Calculated properties

Crystal	Space group	System	Method	Calculated bandgap energy [eV]	experiment
ScGaInAlO6	Cm	+0.8% uniaxial deformation along [010]	GGA-PBE	2.99	-
ordered AlP0.5As0.5	Cm	using the Ga2PAs cell parameters	GGA-PBE	1.48	-
indium sesquitelluride (In2Te3)	C2/m	-	r2SCAN+D3(BJ)-ATM	0.00	In2Te3 (α, F-43m): band gap 1.1 eV (298 K)
CsNa5S6	Amm2	-	HSE06@PBE	1.84	-
Ta3SbO10	P4mm	-	r²SCAN	1.93	-
ordered InP0.5As0.5	Fdd2	-	LAK	1.11	-
Ir4Cd	R-3m	-0.75% isotropic strain within the (0001) plane	GGA-PBEsol	0.00	-
CdZnSe2	P3m1	-	PBEsol+D3	0.74	CdZnSe2 (alloy, F-43m): band gap 2.1 eV (experimental value quoted from Adachi's 2009 compilation)